Calculated properties

rhombohedral InGaNAs (No. 160); LDA; atomic volume: 19 Å³/atom
CsCl-type RuTi(110), 12.9 Å film; r2SCAN; mean nearest-neighbor separation: 2.606 Å; height difference between the highest and lowest nuclei in the film: 10.89 Å; shortest interatomic contact: 2.514 Å
trigonal HfTiS$_2$Se$_2$ (No. 164); PBE+D3(BJ); density of electronic states g(E) within roughly 0.4 eV on either side of the Fermi level: 0.248 states/eV per atom
rhombohedral NaLiTaNbO$_6$ (No. 146); PBE (remark: doubtful: it includes the strain energy of another functional's geometry); enthalpy of mixing ΔH$_{mix}$ from the R3 end members NaLiTa$_2$O$_6$ and NaLiNb$_2$O$_6$: 2.400 meV atom⁻¹
orthorhombic Al$_3$NPAs (No. 44); r2SCAN; a-axis length: 3.676 Å; b-axis length: 3.679 Å; c-axis lattice parameter: 15.14 Å; ρ$_{calc}$: 3.257 g/cm3; mean nearest-neighbor separation: 2.183 Å; shortest interatomic contact: 2.025 Å
WC-type NbN; r²SCAN+rVV10; atomic volume: 11 Å³/atom [observed: volume 10.44 Å³/atom (diffraction)]
alpha-Si$_3$N$_4$ (No. 159); r2SCAN (remark: doubtful: it includes the strain energy of another functional's geometry); formation energy: -1.3 eV per atom [observed: formation enthalpy -828.9 kJ/mol, or -1.227 eV/atom (α)]
FeCoPd (I4mm); PBE; a-axis length: 2.816 Å; c-axis lattice parameter: 9.852 Å; ρ$_{calc}$: 9.407 g/cm3; mean nearest-neighbor separation: 2.492 Å; shortest interatomic contact: 2.401 Å
trigonal MgGeN$_2$(11-20) (No. 156), 4.9 Å film; HSE06; E$_{vac}$ − E$_{VBM}$: 6.0 eV
GaAlO3 (R3c), neutral Al-on-Ga antisite, 40-atom cell, from the pure elements; PBEsol; energy of formation: -2.9 eV
trigonal Mg$_2$ZnS$_3$(11-20) (No. 164), 5.4 Å film; PBE+D3 (remark: doubtful: it includes the strain energy of another functional's geometry); surface formation energy: 1.2 J/m2
TiP-type HfP(11-20), 9.1 Å film; PET-OMat-S (machine-learned potential); surface formation energy: 1.7 J/m2
Hf$_3$SnSe$_2$S$_6$, neutral Se vacancy (V$_\text{Se}$) in a sheet, 36-atom cell; HSE06; conduction band minimum below the vacuum level: 5.2 eV
orthorhombic Pd$_2$GeSi(100) (No. 31), 5.2 Å film; PBEsol; surface formation energy: 1.4 J/m2
wurtzite GaAs (No. 186), neutral interstitial F atom (F$_\text{i}$), 36-atom cell, As-rich; PBEsol; energy of formation: -1.9 eV
HfSSe, I at the S position (I$_\text{S}$) in a sheet, 14.3% I; RPBE (remark: doubtful); net spin magnetisation per cell: 0.331 μ_B; max. atomic spin moment m$_s$: 0.029 μ_B